HISS gives La1 Ni2 Sc1 Sn2 (P-3m1, #164) (under +0.75% shear between [11-20] and [0001]) a density of states within about 0.2 eV of the Fermi level of 0.296 states/eV per atom, an energy relative to the unstrained cell of 0.180 meV/atom and a shear stress of 0.377 GPa.
PET-MAD-S 1.6 (machine-learned potential) predicts that As1 In2 O8 W1 (Cmmm, #65) has a shear modulus (Hill average) of 86.01 GPa, a Young's modulus (Hill average) of 213.4 GPa, a Poisson's ratio (Hill average) of 0.241, a longitudinal speed of sound in a polycrystal of 5.910 km/s, a transverse speed of sound in a polycrystal of 3.453 km/s and an elastic Debye temperature of 500.4 K.
SG4 predicts that Al4As3Sb (P3m1) has a hole mass (harmonic mean over directions) of 0.260 m_e, a shear modulus (Hill average) of 33.36 GPa, a Young's modulus (Hill average) of 85.91 GPa, an elastic constant C11 of 116.5 GPa and an elastic constant C12 of 47.07 GPa.
DFT-LDA gives ordered In0.4Ga0.6P0.6As0.4 (R3m, #160) (remark: doubtful: it includes the strain energy of another functional's geometry) a formation energy of -0.3 eV/atom.
r2SCAN meta-GGA gives Ag2 Cu1 Zn1 (C2/m, #12) a mean distance from the Ag site to its 12 nearest neighbours of 2.775 Å.
r2SCAN meta-GGA predicts that CsRbK2BeAs2 (R3m) has a lowest optical phonon at the zone centre (negative if imaginary) of 29.74 cm⁻¹.
r2SCAN meta-GGA predicts that ordered Sc0.375In0.375Ga0.25N (P2/m, #10) ((010) in-plane biaxial strain of -2.4%) has a lattice constant a of 5.350 Å, a lattice constant b of 6.474 Å, a lattice constant c of 5.411 Å, a density of 6.885 g/cm³, a mean distance to the nearest neighbour of 2.182 Å and a shortest distance from Sc to its first shell of neighbours of 2.178 Å.
r2SCAN meta-GGA predicts that Au1 Mg1 Ta2 (P4/mmm, #123) (in the Ta2AuAl lattice) has a density of states within about 0.2 eV of the Fermi level of 0.552 states/eV per atom, a mean Fermi velocity of 5.621 10⁵ m/s, a Drude plasma energy (mean over directions) of 5.507 eV, a Drude plasma energy (in the basal plane) of 6.253 eV, a Drude plasma energy (along c) of 3.575 eV and a resistivity times mean free path, ρλ (mean over directions) of 9.842 10⁻¹⁶ Ω m².
DD-RSH-CAM gives Hg1 Se4 Si1 Tl2 (I-42m, #121) (under +3.6% shear between [110] and [001]) a theoretical band gap of 1.6 eV.
PET-OMAD-S (machine-learned potential) gives cubic AlSb (P = 3 GPa) a volume of 28 Å³/atom. Measurements on AlSb (F-43m) at ambient pressure find a volume of 28.86 Å³/atom (diffraction).
r2SCAN-L gives Ti3Si (Pm-3n) a volume of 15 Å³/atom.
PBE0 predicts that alpha-V2O5 (Pmmn, #59) has a theoretical smallest direct gap of 4.507 eV. In the lab, it shows a smallest direct gap of 2.3 eV (powder, diffuse reflectance).
HSE06 hybrid DFT predicts that Ca2 Sn3 (Immm, #71) has a volume of 30 Å³/atom.
SevenNet-l3i5 (machine-learned potential) predicts that Ge2 Hf1 La1 Pt2 (P-3m1, #164) has an elastic constant C44 of 26.74 GPa, a Poisson's ratio (Hill average) of 0.387, a longitudinal speed of sound in a polycrystal of 3.646 km/s, a transverse speed of sound in a polycrystal of 1.565 km/s and an elastic Debye temperature of 192.9 K.
r2SCAN meta-GGA gives Mo1 Se3 Te1 Zr1 (P3m1, #156) a density of states within about 0.2 eV of the Fermi level of 0.234 states/eV per atom.
SevenNet-l3i5 (machine-learned potential) predicts that Mg2YAg (F-43m) has a longitudinal speed of sound in a polycrystal of 3.950 km/s, a transverse speed of sound in a polycrystal of 2.037 km/s and an elastic Debye temperature of 239.9 K.